Task: estimate the LDA result for TiMo$_{3}$N$_{4}$ in P$\bar{3}$m1 (-2% biaxial strain in the (0001) plane).
Answer: density of states within about 0.2 eV of the Fermi level 0.376 states/eV per atom, energy relative to the unstrained cell 19.41 meV/atom and mean in-plane stress, positive in tension -16.51 GPa

Q: What does PBE give for a two-dimensional crystal of ScSbSeTe$_{2}$?
A: The mean in-plane Young's modulus of the sheet is 56.77 N/m.

Q: What does PET-OMat-S (machine-learned potential) give for Cs$_{3}$AlO$_{3}$ in P2$_{1}$/c (+4.5% shear strain between [100] and [010])?
A: The energy relative to the unstrained cell is 0.783 meV/atom and the shear stress is 0.176 GPa.

Q: What does r2SCAN+D4 give for Ag$_{3}$AsSe$_{3}$ in R3c (-1% biaxial strain in the (0001) plane)?
A: The hole mass (harmonic mean over directions) is 0.506 m_e.

Q: What does PBE+D4 give for a two-dimensional crystal of BiInSe$_{3}$ (+1.6% biaxial strain in its plane)?
A: The energy relative to the unstrained cell is 4.224 meV/atom and the mean in-plane stress, positive in tension is 1.407 N/m.

Q: What does PET-OMat-S (machine-learned potential) give for Pd$_{6}$MnO$_{8}$ in Fm$\bar{3}$m (remark: without LO-TO splitting)?
A: The highest zone-center phonon frequency is 478 cm-1.

Task: estimate the GLLB-SC result for Al2O3 in R-3.
Answer: computed smallest direct gap 9.494 eV
In the lab, Al2O3 (R-3c) shows a band gap of 9.6 eV (XPS valence edge plus core-level electron energy loss onset).

Q: What does HSE03 give for ferric bromide in R$\bar{3}$ (+2.4% biaxial strain in the (0001) plane, other dimensions held)?
A: The computed band gap is 2.0 eV.

Q: What does PBEsol give for δ-tungsten mononitride in P$\bar{6}$m2?
A: The lattice constant a is 2.847 Å, the lattice constant c is 2.878 Å, the density is 16.26 g/cm³, the mean distance to the nearest neighbour is 2.185 Å, the shortest distance from N to its first shell of neighbours is 2.185 Å and the longest distance from N to its first shell of neighbours is 2.185 Å.
When it is measured, a = 2.893, c = 2.826 Å (simple hexagonal, 298 K) and the density is 15940 kg/m³ (hexagonal).

Q: What does r2SCAN+D3(BJ) give for Al$_{6}$P$_{3}$As$_{2}$Sb in Cm?
A: The computed band gap is 1.0 eV.

Task: estimate the PBE result for Hf$_{2}$CN in R$\bar{3}$m (+1% uniaxial strain along [100]).
Answer: volume 12 Å³/atom

Q: What does PBE give for ordered In$_{0.8}$Ga$_{0.2}$P in R3m?
A: The computed smallest direct gap is 0.372 eV.
When In0.8Ga0.2P (alloy, F-43m) is measured, the band gap is 1.54 eV (single crystal, 300 K, direct, absorption).